- Al2NP [R3m, No. 160], (11-20) surface, 8.7-Å-thick slab: DFT (r2SCAN) theoretical smallest direct gap 1.376 eV
- CaIr2Ge2 [I4/mmm, No. 139], neutral Ar_i, 25 atoms per supercell: r2SCAN+SOC density of states within about 0.4 eV of the Fermi level 0.276 states/eV per atom
- TaRh2Al, (110) surface slab, ≈10 Å thick, Al → Sn substitution at the outermost Al sites: DFT-PBEsol density of states within about 0.2 eV of the Fermi level 0.585 states/eV per atom
- CuInSn [P4/nmm, No. 129], (100) surface, 9.0-Å-thick slab: N12 surface energy 0.57 J/m2
- Sn3O4 [P2_1/c, No. 14], two-dimensional crystal, 2L: HSEsol electron affinity 2.88 eV
- fergusonite YNbO4 [C2/c], Bi substituting for Nb, 1 in 4: DFT (r2SCAN) substitution energy 7.78 eV
- Co2NiCu [I-4m2, No. 119]: DFT-PBEsol volume 10.6 Å³/atom
- MgPbS2 [R-3m, No. 166]: r2SCAN+rVV10 volume 21.8 Å³/atom
- La3TiSb5 [P6_3/mcm, No. 193], Ga_Sb (8-fold site), site fraction 1/20: optPBE-vdW (remark: doubtful: it includes the strain energy of another functional's geometry) substitution energy 1.09 eV
- Ba2In3Bi2, (100) film, about 12 Å thick (on the ordered crystal's own axes), with Pb for the outermost Bi: WC work function 2.96 eV
- HfCr2Al5 [C2/m, No. 12], Nb_Hf, site fraction 1/4: PBEsol+DMFT largest lasting moment of a d shell in the paramagnet 3.042 μB, largest instantaneous moment of a d shell 3.404 μB
- SrFe2OSe2 [Pmmn, No. 59]: BEEF-vdW (remark: not the ground state; doubtful: the moment doesn't fit the electron count, so bands are partly filled on this k-mesh) largest spin moment on one atom 3.384 μB; vs lab value: ordered moment 3.5 μB (for Fe, 10 K, neutron powder diffraction)
- FePdNi [I4mm, No. 107], neutral V_Fe, 27 atoms per supercell: r2SCAN+rVV10 density of states within about 0.4 eV of the Fermi level 0.715 states/eV per atom, spin polarisation near the Fermi level -57.04 %, net spin moment of the cell 34.36 μB, largest spin moment on one atom 3.289 μB
- Hf3Ta4C7 [P1], neutral C vacancy (site 5 of 7), 42-atom cell, from the pure elements: vdW-DF3-opt2 (remark: doubtful: it includes the strain energy of another functional's geometry) defect formation energy 1.37 eV
- Pt3SeS5 [Cm, No. 8]: N12-SX theoretical smallest direct gap 1.817 eV
- Zr8C4O3 [C2/m, No. 12], neutral V_C (site 1 of 3), 30 atoms per supercell: GAM density of states within about 0.4 eV of the Fermi level 0.437 states/eV per atom
- Pt5In [Cmmm, No. 65], (010) surface, 6.0-Å-thick slab: r2SCAN+D3(BJ)+SOC (remark: doubtful: it includes the strain energy of another functional's geometry) surface energy 2.46 J/m2
- Cd3Zn2S5 [C2], (100) surface, 4.5 Å film: HISS ionization energy 7.24 eV
- TiNbI6 [C2/m]: rev-vdW-DF2 net moment 0.02 μB/atom
- CrGe [P6/mmm, No. 191]: DFT (LDA) (remark: doubtful: it includes the strain energy of another functional's geometry) energy of formation -0.04 eV/atom
- RbKMoCl4Br2 [C2, No. 5]: DFT (r2SCAN) (remark: doubtful: the cell and its end members may not have kept one structure) energy of mixing from K2MoCl4Br2 and Rb2MoCl4Br2 in the C2/m structure 1.621 meV/atom
- PdCu2Se4 [Imma, No. 74], neutral V_Se (next to 2 Cu and 2 Pd), 28-atom supercell, elemental reference states: rev-vdW-DF2 (remark: doubtful: it includes the strain energy of another functional's geometry) defect formation energy 1.17 eV
- TiPd5Si [P4/mmm, No. 123], neutral Pd_Ti, 28-atom supercell, elemental reference states: DFT (r2SCAN) defect formation energy 2.08 eV
- Mg2Zn4S5Te [Cm, No. 8]: DFT (r2SCAN) volume 22.0 Å³/atom